First-principles data

r²SCAN gives ScPtF₆ (P-1) (remark: doubtful) a lattice parameter b of 5.152 Å.

In the lab, SiSe2 (Ibam) shows b = 9.68 Å (quoted from Pearson's Handbook, on the paper's own axes). r²SCAN+D3(BJ) predicts that orthorhombic SiSe₂ (Ibam) (at 2 GPa) (remark: doubtful: two programs disagree under rev-vdW-DF2) has a lattice parameter b of 9.133 Å and a volume change of -10.43 %.

Measurements on AsNS2F6 (C2/m) find a = 9.554, b = 6.597, c = 5.302 Å (single crystal, 293 K, single-crystal X-ray diffraction, on the paper's own axes). r²SCAN+D3(BJ) predicts that AsNS2F6 (C2/m) (remark: doubtful) has a lattice parameter b of 6.327 Å.

r²SCAN predicts that Ba₃Sn₂O₇ (Cmmm) (-1% biaxial strain in the (001) plane) (remark: doubtful: two programs disagree under PBEsol) has a lattice parameter b of 22.01 Å.

GGA-PBEsol gives Au₃Cu₂ (Immm) (remark: doubtful) a lattice parameter b of 3.403 Å.

r²SCAN predicts that Au₂Ge₂BiSb (Pm) (-1% uniaxial strain along [001]) (remark: doubtful: the k-mesh, or the interpolation on it, may be too coarse) has a lattice parameter b of 4.049 Å and a c-axis lattice parameter of 6.680 Å.

r²SCAN predicts that BiSbO₃ (Pna2₁) (remark: doubtful: two programs disagree under PBEsol) has a lattice parameter b of 12.66 Å.

GGA-PBEsol predicts that LaErIr₂Al (C2) has a lattice parameter b of 8.693 Å, a c-axis lattice parameter of 4.090 Å, a mass per unit volume of 11.57 g cm⁻³, an average nearest-neighbour interatomic distance of 2.719 Å and a mean separation ⟨d⟩ between erbium and its 15 closest neighbors of 3.305 Å.

HSE predicts that TeO₂ (Fdd2) (at 10 GPa) (remark: doubtful: two programs disagree under PBEsol) has a lattice parameter b of 10.22 Å.

GGA-PBEsol predicts that CsSeO₄ (P-1) (remark: doubtful) has a lattice parameter b of 5.971 Å.

r²SCAN gives Sr₂Fe₃O₅ (Cmmm) (remark: doubtful: two programs disagree under PBEsol) a lattice parameter b of 19.70 Å.

r²SCAN+D3(BJ) predicts that AuNCO (Cmcm) (remark: doubtful) has a lattice parameter b of 13.53 Å.

r²SCAN predicts that Co3Ga2B2 (Cmmm) (remark: doubtful: two programs disagree under PBEsol) has a lattice parameter b of 16.72 Å.

r²SCAN gives BeCdO2 (Pmn21) (remark: doubtful: two programs disagree under PBEsol) a lattice parameter b of 6.757 Å.

HSE gives CsAlSe₃ (Cc) (+1.6% biaxial strain in the (001) plane) a lattice parameter b of 13.56 Å, a mass per unit volume of 3.677 g cm⁻³ and an average nearest-neighbour interatomic distance of 2.646 Å.

r²SCAN gives Cu₃Au₃Ga₂ (Fmmm) (remark: doubtful) a lattice parameter b of 7.977 Å and a c-axis lattice parameter of 8.000 Å.

r²SCAN gives Na₂CaSnSTe₃ (Cm) (+3% biaxial strain in the (100) plane) a lattice parameter b of 9.843 Å, a c-axis lattice parameter of 8.260 Å, a mass per unit volume of 3.352 g cm⁻³, an average nearest-neighbour interatomic distance of 2.685 Å, a shortest S–neighbor distance in the first coordination shell of 2.446 Å and a d_max from S to its first coordination shell of 2.784 Å.

rVV10 predicts that LiS8 (P-1) (remark: doubtful: the cells may differ in a second way, such as a distortion that only some of them made, so their differences needn't come from the stated change) has a lattice parameter b of 6.441 Å and a c-axis lattice parameter of 6.542 Å.

r²SCAN gives Zr₂TaN₃ (C2/m) (remark: doubtful: two programs disagree under PBEsol) a lattice parameter b of 9.574 Å.

r²SCAN predicts that RbK₂F₃ (Immm) has a lattice parameter b of 5.117 Å, a c-axis lattice parameter of 13.27 Å, a mass per unit volume of 2.919 g cm⁻³, an average nearest-neighbour interatomic distance of 2.581 Å and a mean separation ⟨d⟩ between potassium and its 5 closest neighbors of 2.562 Å.

HSE06+D3 gives PNO₂F₆ (C2/m) a lattice parameter b of 5.676 Å, a c-axis lattice parameter of 4.906 Å, a mass per unit volume of 2.608 g cm⁻³, an average nearest-neighbour interatomic distance of 1.465 Å and a lattice parameter β (conventional cell) of 91.14 deg.